DFT results

Crystal  Symmetry  Method  ΔEf [eV per atom]  observed
CsCaTmCl6  P312  r2SCAN+rVV10  -2.68  -
FeScF6  R-3  r2SCAN+U  -3.45  -
Ag4Au3In  Immm  r2SCAN  -0.10  -
B11 TiAg  P4/nmm  r2SCAN  -0.03  formation enthalpy = -3.199 kJ/mol (powder, direct synthesis calorimetry)
NaMn(AsO4)(CO3)  P21  r2SCAN+U  -1.66  -
CaCuO2  Pnma  r2SCAN+U  -2.03  -
La3Co4Ge4  C2/m  r2SCAN  -0.51  -
Pd2ZrGa  Pmmn  r2SCAN  -0.76  -